DFT results

| Crystal | Space group | System | experiment | Functional | Remark | Result |
|---|---|---|---|---|---|---|
| monoclinic barium antimonate | C2/c | - | - | SevenNet-0 (machine-learned potential) | without LO-TO splitting | highest phonon wavenumber at q = 0 (without LO–TO splitting) 662 cm⁻¹ |
| Y5ScRh3Pd3 | Imm2 | - | - | DFT-LDA | doubtful: it includes the strain energy of another functional's geometry | ΔH$_f$ -0.83 eV atom⁻¹ |
| cubic SiN$_2$ | Pa$\bar{3}$ | +1.2% biaxial strain parallel to (001) | - | HSE06 hybrid DFT | - | volume per atom 7.3 Å³/atom |
| monoclinic cobalt(III) chloride | C2/m | - | - | HSE06 hybrid DFT | - | calculated E$_g$ (direct) 3.057 eV |
| monoclinic C$_6$H$_8$N$_8$Se$_8$ | C2/m | under 3 GPa | - | r2SCAN-L | - | density of states within about 0.4 eV of the Fermi energy 0.141 states/eV per atom |
| cubic RbReF$_6$ | Fm$\bar{3}$m | - | - | SevenNet-0 (machine-learned potential) | - | bulk modulus B$_0$ 13 GPa |
| monoclinic BeZn$_2$Te$_2$Se | Cm | - | - | PET-MAD-S 1.6 (machine-learned potential) | - | volume per atom 24.6 Å³/atom |
| monoclinic Cu$_2$ZnSiSSe$_3$ | Cc | - | - | PET-OMAD-S (machine-learned potential) | - | ΔH$_f$ -0.43 eV atom⁻¹ |
| AlBrF | P-1 | - | - | evGW0@PBEsol | - | calculated energy band gap 5.26 eV |
| rhombohedral Ca$_2$IrBiO$_6$ | R$\bar{3}$ | - | - | MACE-MPA-0 (machine-learned potential) | - | modulus of rigidity (Hill average) 41.15 GPa; aggregate Young's modulus Y (VRH) 109.5 GPa; Poisson's ratio ν$_H$ in the Hill approximation 0.330; polycrystalline longitudinal elastic wave velocity v$_l$ 4.851 km/s; transverse acoustic velocity v$_T$ in polycrystalline form 2.441 km/s; Debye temperature from elastic wave velocities 339.1 K |
| Hf4NbN4 | I4/m | - | - | MACE-MPA-0 (machine-learned potential) | - | ΔH$_f$ -1.56 eV atom⁻¹ |
| α-nickel molybdate | C2/m | +0.8% biaxial strain parallel to (100) | - | r2SCAN meta-GGA | doubtful | conduction-band effective mass 1.96 m₀ |
| beta-Li3TaO4 | C2/c | - | - | r2SCAN meta-GGA | doubtful | harmonic average of the effective mass of holes over crystal directions 1.870 m₀ |
| orthorhombic PrLuSe$_3$ | Cmcm | - | band gap = 1.56 eV (powder, diffuse reflectance) | HSE06 hybrid DFT | - | calculated energy band gap 0.96 eV |
| IrSeBr | Pmmn | on the lattice of IrSBr | - | rVV10 | - | calculated energy band gap 0.00 eV |
| monoclinic ordered Rb$_{1.5}$K$_{0.5}$CuSb | Pm | -3.6% strain along the [100] axis, no transverse cell relaxation | - | DFT (PBEsol) | - | strain energy per atom 4.176 meV/atom; applied uniaxial stress (σ > 0 for tension) -1.076 GPa |
| CaGa4O7 | C2/c | +1% uniaxial strain along [010] | - | WC | - | calculated E$_g$ (direct) 2.585 eV |
| triclinic C$_{16}$H$_{16}$N$_2$O$_4$ | P$\bar{1}$ | - | - | HISS | doubtful | harmonic average of the effective mass of holes over crystal directions 5.004 m₀ |
| Ti6IrCu | Pm-3 | - | - | SevenNet-l3i5 (machine-learned potential) | - | polycrystalline longitudinal elastic wave velocity v$_l$ 5.140 km/s; transverse acoustic velocity v$_T$ in polycrystalline form 2.377 km/s; Debye temperature from elastic wave velocities 318.9 K |
| monoclinic Ni$_4$Pd$_3$In$_3$ | P2/m | - | - | rVV10 | - | density of states within about 0.2 eV of the Fermi energy 0.788 states/eV per atom |
| cubic thallium hexachlorostannate | Fm$\bar{3}$m | +1.5% biaxial strain parallel to (001) | unstrained Tl2SnCl6 (Fm-3m): volume = 27.53 Å³/atom (diffraction) | PET-OMat-S (machine-learned potential) | - | volume per atom 30.4 Å³/atom |
| trigonal Al$_3$P$_2$As | P3m1 | - | - | DFT (PBEsol) | - | elastic constant C$_{13}$ 43.71 GPa; elastic constant C$_{33}$ 157.6 GPa; elastic constant C$_{44}$ 38.34 GPa; Poisson's ratio ν$_H$ in the Hill approximation 0.274; empirical-model Hv 6.579 GPa; polycrystalline longitudinal elastic wave velocity v$_l$ 7.020 km/s |
| trigonal barium disilicide | P$\bar{3}$m1 | +1.5% (11$\bar{2}$0) biaxial strain, out-of-plane dimension fixed | - | WC | - | density of states within about 0.2 eV of the Fermi energy 0.260 states/eV per atom; mean Fermi velocity ⟨v$_F$⟩ 5.866 10⁵ m/s |
| tetragonal ordered InAs$_{0.25}$P$_{0.25}$Sb$_{0.5}$ | I$\bar{4}$ | - | - | SG4 | - | volume per atom 30.3 Å³/atom |